Within DFT-PBE, a neutral Sn vacancy (6-fold site) in spinel Sn3N4 in Fd-3m (28-atom cell) is found to have a net spin moment of the cell of 4.042 μB and a largest spin moment on one atom of 0.758 μB.
Within DFT-PBEsol, B-type Y2O3 is found to have a volume of 13 Å³ per atom. Experimentally, Y2O3 (Ia-3) has a volume of 14.91 Å³/atom (diffraction).
Within rev-vdW-DF2, AuAlNb6 in Pm-3, #200 is found to have a highest zone-centre vibration of the computed cell of 282.2 cm⁻¹.
The (11-20) surface of WTi3C4 in R-3m (4.6 Å film) was studied in DFT-PBE, where its computed band gap equals 0.0 eV.
A two-dimensional structure of BiSbSeTe2 in R3m, #160 (3L) was studied in optB88-vdW (remark: doubtful), where its electron affinity equals 4.8 eV.
As substituting for Ge (As(Ge)) in SnGe in P4/nmm, #129 (on 1 of 16 sublattice sites) was studied in DFT-PBE, where its density of states within about 0.4 eV of the Fermi level equals 0.538 states/eV per atom.
Within DFT (LDA), Ge substituting for Ga (Ge(Ga)) (next to 1 Ga, 1 S and 2 Te) in a sheet of Ga4Te2SeS (doped with 6.25% germanium) is found to have a work function of 4.1 eV.
Within rev-vdW-DF2, MoTaS4 in Cm, #8 is found to have a density of states within about 0.2 eV of the Fermi level of 0.450 states/eV per atom.
A neutral vacant Li site (Va(Li)) in AgLiCl2 in P3m1, #156 (36-atom supercell, referenced to the pure elements) was studied in MACE-MPA-0 (machine-learned potential), where its defect formation energy equals 3.1 eV.
Within DFT (LDA), Ge substituting for Al (Ge(Al)) in a sheet of AlS (on 1 of 18 sublattice sites) is found to have a work function of 4.2 eV.
Within PET-OMAD-S (machine-learned potential), ZnRu2Si in P4/mmm, #123 is found to have an energy of formation of -0.4 eV per atom.
A neutral vacant Ga site (Va(Ga)) (site 3 of 4) in AlGa4InP6 in P1, #1 (24-atom host supercell) was studied in DFT-PBEsol, where its mean outward shift of the defect site's first shell of neighbours equals -0.114 Å and its largest shift of a host atom equals 0.244 Å.